Heusler Rh2MnSn (space group Fm-3m, cubic) by r2SCAN → cell volume per atom 15.3 Å^3/atom [measured: volume = 15.27 Å³/atom (diffraction)]
CoSbSe (space group Pca21) by r2SCAN → bulk modulus 111 GPa
InGeS3 (space group P-31m), (0001) surface by r2SCAN+rVV10 → ionization potential 6.50 eV
Ti4Ag9C3 (space group R-3m) by r2SCAN → modulus of rigidity 53 GPa, Young modulus 140 GPa
Cr9C7N2 (space group Amm2) by r2SCAN → magnetic moment per atom 0.00 Bohr magnetons per atom
PbRe2O8 (space group P-3m1) by HSE06 → N_v*K* for holes (HSE06) 1.9, HSE06 hole effective mass along the lightest direction 1.97 m₀, HSE06 hole effective mass along the heaviest direction 5.36 m₀, smallest HSE06-calculated vertical energy distance from the hole band to the next band near the VB edge 0.32 eV, assured hole Fermi surface complexity factor (HSE06) 1.9, assured hole density-of-states effective mass (HSE06) 3.88 m₀
SnBrF (space group P2_12_12_1, orthorhombic) by r2SCAN → E_f -1.64 eV per atom
ZnAl2Zr7N11 (space group P31m, trigonal) by r2SCAN → cell volume per atom 12.2 Å^3/atom